Fe₂Ni₃Cu [P4/mmm], biaxial ε_∥ = +0.75%, (110) plane / r2SCAN meta-GGA / near-Fermi-level density of states (DOS, window half-width ≈ 0.2 eV): 0.618 states/eV per atom / spin polarisation in the vicinity of the Fermi level: -56.84 % / largest on-site spin moment: 2.874 Bohr magnetons
V₃NbCo₂ [P4/mmm] / DFT (PBEsol) / volume per atom: 13 Å³ per atom
Ni3Zn3Ga2 [Pmmm] / r2SCAN meta-GGA / near-Fermi-level density of states (DOS, window half-width ≈ 0.2 eV): 0.438 states/eV per atom
K2SrTa2O7 [I4/mmm] / HSE06 hybrid DFT / calculated E_gap: 3.6 eV [experiment: optical gap 3.8 eV (roughly, at an unstated temperature, by diffuse reflectance, on a powder)]
MgMnSe2 [P-4m2], at 3 GPa / DFT (PBEsol) / lattice constant a: 4.105 angstrom / unit cell dimension c: 5.698 angstrom / density ρ: 4.101 g/cm³ / mean nearest-neighbor separation: 2.486 angstrom / minimum distance from Mg to its nearest neighbors: 2.524 angstrom / distance from magnesium to the furthest atom in its first coordination sphere: 2.524 angstrom
lanthanum arsenate [I4₁/amd] / DD-r2SCANH / calculated minimum vertical band gap: 7.525 eV
NaBaLaBr6 [P3] / optB88-vdW (remark: doubtful: it includes the strain energy of another functional's geometry) / formation energy per atom: -2.6 eV/atom
Fe₂As₂N₃Br₃ [P1] / rVV10 / density ρ: 4.070 g/cm³ / mean nearest-neighbor separation: 2.104 angstrom / lattice constant a: 5.431 angstrom / cell parameter along the b axis: 5.433 angstrom / unit cell dimension c: 8.963 angstrom / mean bond length between the As site and its 3 nearest neighbours: 2.178 angstrom
Mo₂Co₅NiAl₄ [I4/mmm] / DFT (PBEsol) / bulk modulus B_0: 218 GPa
La₃Cu₂Cd₄ [C2/m] / DFT (PBEsol) (remark: without LO-TO splitting) / highest-frequency Γ mode without LO–TO splitting: 156 cm⁻¹
C10H8N2Se2 [P21/c] / HSE06+D3(BJ) / calculated E_gap: 3.1 eV
WPd [P4/nmm] / MS-PBEl / near-Fermi-level density of states (DOS, window half-width ≈ 0.2 eV): 1.058 states/eV per atom / average electron speed at the Fermi level: 2.597 10⁵ m/s
MnCo₂Pd [P3m1] / DFT (PBEsol) (remark: without LO-TO splitting) / highest-frequency Γ mode without LO–TO splitting: 276 cm⁻¹
SrBa₃Ti₄O₁₂ [Amm2] / DFT (PBEsol) / formation energy per atom: -3.2 eV/atom
Ta₇Ni [I4/mmm], P = 3 GPa / r2SCAN meta-GGA / near-Fermi-level density of states (DOS, window half-width ≈ 0.2 eV): 0.689 states/eV per atom
C₃S₈ [P1̄], P = 4.5 GPa / PET-OMat-S+D3(BJ) (machine-learned potential) (remark: without LO-TO splitting) / highest-frequency Γ mode without LO–TO splitting: 1391 cm⁻¹